{"compound": "HfZrTiN3", "space_group": "C2", "system": "O substituting for N (site 2 of 3), 1 in 15", "method": "PBEsol", "electronic DOS in a window of about ±0.4 eV centered on the Fermi energy [states/eV per atom]": 0.381}
{"compound": "zirconium titanate", "space_group": "Pc", "method": "PBE+rVV10L", "calculated bandgap [eV]": 2.86, "observed": "ZrTiO4 (alloy, Pbcn): band gap 3.65 eV (diffuse reflectance at room temperature)"}
{"compound": "Ni2GeSi", "space_group": "Pmn21", "system": "(100) surface, 6.8 Å film", "method": "optB88-vdW", "remark": "doubtful: it includes the strain energy of another functional's geometry", "surface energy [J/m^2]": 1.81}
{"compound": "Zr2VN3", "space_group": "P-3m1", "method": "PBE", "electronic DOS in a window of about ±0.4 eV centered on the Fermi energy [states/eV per atom]": 0.511, "spin polarization near the Fermi level [%]": 18.82, "largest on-site spin moment [Bohr magnetons]": 0.593}
{"compound": "Ba2N2C2S2ICl", "space_group": "Pm", "method": "MACE-MPA-0+D3(BJ) (machine-learned potential)", "transverse sound velocity v_t of the polycrystalline aggregate [km s⁻¹]": 1.645, "elastic Debye temperature θ_D [K]": 186.1}
{"compound": "(001) NbPS surface", "space_group": "Immm", "system": "17.9 Å film", "method": "PBEsol", "average distance from each atom to its closest neighbor [Å]": 2.439, "film thickness t from the outermost nuclear positions [Å]": 16.59, "closest atom–atom distance [Å]": 2.232}
{"compound": "(110) zinc blende cadmium monosulfide surface", "system": "10.3 Å film", "method": "PBEsol", "CBM depth below vacuum [eV]": 4.40, "observed": "CdS (P63mc): electron affinity 4.5 eV (n-type)"}
{"compound": "LuSc2F9", "space_group": "Cmmm", "system": "Bi substituting for Sc, 1 in 4", "method": "PBEsol", "substitution energy [eV]": 6.64}
{"compound": "(001) lithium metaniobate surface", "space_group": "C2/c", "system": "4.9 Å film", "method": "PBEsol", "valence band maximum below the vacuum level [eV]": 6.32}
{"compound": "VTa5", "space_group": "P2/m", "method": "LDA", "calculated bandgap [eV]": 0.00}
{"compound": "ZrCuSiAs", "space_group": "P4/nmm", "system": "(100) surface, 7.3 Å film", "method": "WC", "electron work function [eV]": 4.49}
{"compound": "ZnMgSi2O6", "space_group": "R3", "system": "Ga dopant on a Si site (site 2 of 2), 12.5% Ga", "method": "PBE", "net spin magnetization integrated over the cell [Bohr magnetons]": 0.999, "largest on-site spin moment [Bohr magnetons]": 0.075}
{"compound": "Mg2GeSiN4", "space_group": "Pc", "system": "neutral vacancy on the N sublattice (site 4 of 4), 32-atom cell", "method": "PBE", "net spin magnetization integrated over the cell [Bohr magnetons]": 1, "largest on-site spin moment [Bohr magnetons]": 0.413}
{"compound": "Ru3NbTi2", "space_group": "Cmmm", "method": "PET-OMAD-S (machine-learned potential)", "mean atomic volume [A^3/atom]": 14.6}
{"compound": "TiHfSi3Ge", "space_group": "Cm", "system": "Mo dopant on a Ti site (site 1 of 2), 1 in 4", "method": "PET-OMat-S (machine-learned potential)", "substitution energy [eV]": 1.28}
{"compound": "(010) Sb4SeTe5 surface", "space_group": "C2/m", "system": "8.5 Å film", "method": "revPBE", "CBM depth below vacuum [eV]": 3.73}
{"compound": "(110) NiCo2FeB2 surface", "space_group": "Fmm2", "system": "5.4 Å film", "method": "PBEsol", "electron work function [eV]": 4.70}
{"compound": "(101) Cu2Ca3O4Cl2 surface", "space_group": "I4/mmm", "system": "3.8 Å film", "method": "PBEsol", "remark": "doubtful: it includes the strain energy of another functional's geometry", "surface energy [J/m^2]": 1.01}
{"compound": "Nb3CN2", "space_group": "R32", "system": "neutral vacancy on the C sublattice, 24-atom cell", "method": "LDA", "average nearest-neighbor outward relaxation at the defect site [Å]": 0.016, "max. displacement of host atoms [Å]": 0.022}
{"compound": "Al2Ga2N3P", "space_group": "Pm", "method": "LDA", "calculated HOMO-LUMO gap [eV]": 0.000, "calculated width of the largest electronic gap close to E_F [eV]": 0.586}
{"compound": "WTa2CN2", "space_group": "Pm", "method": "PET-OMat-S (machine-learned potential)", "mean atomic volume [A^3/atom]": 10.8}
{"compound": "PtCu3", "space_group": "Pm-3m", "system": "Rh dopant on a Cu site, 1 in 24", "method": "r²SCAN", "remark": "doubtful: it includes the strain energy of another functional's geometry", "substitution energy [eV]": 0.70}
{"compound": "GaAl3P4", "space_group": "P-43m", "method": "PBEsol", "remark": "doubtful: it includes the strain energy of another functional's geometry", "E_mix (ref. AlP and GaP, both F-43m) [meV/atom]": 2.831}
{"compound": "Zn3CdS3Se", "space_group": "Cm", "method": "PET-OMAD-S (machine-learned potential)", "mean atomic volume [A^3/atom]": 21.3}
{"compound": "GeSi3C3Sn", "space_group": "R3m", "method": "r²SCAN", "electronic DOS in a window of about ±0.4 eV centered on the Fermi energy [states/eV per atom]": 0.091}
{"compound": "PtNa2C2", "space_group": "P-3m1", "system": "neutral vacancy on the C sublattice, 30-atom cell", "method": "r²SCAN", "average nearest-neighbor outward relaxation at the defect site [Å]": -0.279, "max. displacement of host atoms [Å]": 0.287}
{"compound": "(11-20) zinc silicon nitride surface", "space_group": "R3m", "system": "7.6 Å film", "method": "HSE06@PBE", "CBM depth below vacuum [eV]": 3.90}
{"compound": "Ni3Ru3ZrSc", "space_group": "P-4m2", "system": "Fe dopant on a Ru site (next to 4 Ni, 4 Ru and 4 Zr), 8.33% Fe", "method": "PBEsol", "unit cell dimension a [Å]": 3.831, "cell parameter along the c axis [Å]": 7.403, "average distance from the dopant site to its 12 nearest neighbors [Å]": 2.677, "ΔV/V (per-atom volumes) [%]": -0.534}
{"compound": "anatase-type ZrO2", "space_group": "I41/amd", "system": "(001) surface, 13.5 Å film", "method": "LDA", "CBM depth below vacuum [eV]": 3.35, "observed": "ZrO2 (phase not stated): electron affinity 2.5 eV"}
{"compound": "TiMoS2Se2", "space_group": "P3m1", "system": "neutral Mo vacancy (next to 3 S and 3 Se), 36-atom cell, from the pure elements", "method": "PBE+D3(BJ)", "formation enthalpy [eV]": 5.69}
{"compound": "Zn2Mg3O5", "space_group": "C2/m", "method": "PBE0@PBE", "calculated width of the largest electronic gap close to E_F [eV]": 5.440, "calculated HOMO-LUMO gap [eV]": 5.440}
{"compound": "SnMg4SiO8", "space_group": "F-43m", "method": "r²SCAN+D3(BJ)-ATM", "formation energy per atom [eV/atom]": -2.76}